Cd$_2$P$_3$Cl (C2/c) / r²SCAN+rVV10 / net magnetic moment: 0.0 μB/atom
Sc$_3$Hg$_4$N$_2$ (P$\bar{3}$m1) / r²SCAN+rVV10 / net magnetic moment: 0.0 μB/atom
LuBiO$_4$ (P4/nbm) / DD-r²SCANH with spin-orbit coupling / excess of the least direct gap over the band gap by DD-r2SCANH: 0.07 eV
Li$_2$GeSe$_3$ (P2$_1$/c) / r²SCAN+rVV10 / calculated band gap: 1.9 eV
NiZrW$_3$O$_{12}$ (R$\bar{3}$), (01$\bar{1}$2)-oriented surface, slab: large / the study of adsorption in HSE06+D4 (starting from r²SCAN's structures) / adsorption energy of OH by HSE06+D4: 1.49 eV
NbO (Pm$\bar{3}$m) / r²SCAN+rVV10 / formation energy: -2.3 eV/atom; vs experiment: formation enthalpy = -405.8 kJ/mol, or -2.103 eV/atom (298 K)
NaSrSiTe$_3$ (C2/m) / the study of doping limits (r²SCAN, against HSE06's band edges) / n-type doping limit below the conduction-band bottom: 1.19 eV
Cd$_2$SiO$_4$ (R$\bar{3}$) / r²SCAN+rVV10 / bulk modulus: 55 GPa; vs experiment: Cd2SiO4 (thenardite structure, Fddd): bulk modulus = 119.5 GPa (high-pressure structure refinement)
GaP6N11 (Cm) / G0W0 from r²SCAN / calculated excess of the least direct gap over the band gap by G0W0, before the exciton: 0.01 eV
SrGeF$_6$ (R$\bar{3}$) / hybrid DFT (HSE06) / calculated least direct gap: 8.52 eV
Cu2NiSi (P-3m1) / DFT (r2SCAN) / density: 7.37 g/cm³ / energy above competing phases: 185 meV/atom / cohesive energy: 4.34 eV/atom / states at Fermi level: 0.44 per eV per atom
Ti$_2$ZnBi (P4/mmm) / DFT (r2SCAN) / volume: 19 Å³/atom
Sr15LaBiCr15O64 (P-4), compare: mixture / RPBE / volume in RPBE: 15.27 Å³ per atom / formation energy in RPBE: -2.234 eV per atom
Ba2Ti3TaAs4O2 (Pmma) / DFT (r2SCAN) / formation energy: -1.7 eV/atom
La2Th (Immm) / r²SCAN+rVV10 / shear modulus: 18 GPa / Young's modulus: 46 GPa
SrCoAl$_4$ (Pmma), (102)-oriented surface, spin polarisation off / DFT (PBEsol) / surface energy: 1.2 J/m2
NiCu$_5$SnGe (Pm) / hybrid DFT (HSE06) / density: 8.91 g/cm³ / energy above competing phases: 37 meV/atom
Cs$_2$Au (P$\bar{3}$m1) / r²SCAN+rVV10 / density: 3.94 g/cm³ / energy above competing phases: 54 meV/atom / cohesive energy: 1.96 eV/atom / states at Fermi level: 0.76 per eV per atom
SiO$_2$ (I$\bar{4}$2d) / hybrid DFT (HSE06) / calculated band gap: 7.7 eV; vs experiment: SiO2 (phase not stated): band gap = 9.0 eV (indirect)
La(OH)2F (P21/m) / DFT (r2SCAN) / shear modulus: 24 GPa / Young's modulus: 64 GPa
RaHf$_8$C$_2$N$_8$ (P2/m) / DFT (r2SCAN) / volume: 14 Å³/atom
CsSi3P2 (Cmc21) / r²SCAN+rVV10 / bulk modulus: 50 GPa
ZrTe (I4$_1$md) / r²SCAN+rVV10 / bulk modulus: 105 GPa
CuCrO$_4$ (P$\bar{1}$) / r²SCAN+U+rVV10 / shear modulus: 35 GPa / Young's modulus: 86 GPa
CsLa$_3$Eu$_2$ (P$\bar{3}$m1), (0001)-oriented surface / r²SCAN+rVV10 / work function: 2.2 eV
wurtzite CdS / HSE06+D3 / calculated least direct gap: 2.28 eV / density: 4.89 g/cm³; vs experiment: band gap = 2.42 eV, density = 4.82 g/cm³ (greenockite, hexagonal)
LiNbF$_6$ (R$\bar{3}$) / r²SCAN+rVV10 / bulk modulus: 21 GPa
Ca3In2P4 (Pnnm) / DFT (r2SCAN) / formation energy: -1.0 eV/atom
Ti$_6$PNS$_{13}$ (R3) / HSE06+D3 / volume: 19 Å³/atom
Ta$_2$Os$_4$IrGeB$_2$ (P4/mbm) / DFT (r2SCAN) / volume: 13 Å³/atom
Pt$_4$Sn$_5$ (P6$_3$/mmc) / BEEF-vdW / volume: 22 Å³/atom
spinel CoFe$_2$O$_4$ / r²SCAN+U / formation energy: -1.6 eV/atom; vs experiment: formation enthalpy = -1088.7 kJ/mol (cubic, 298 K)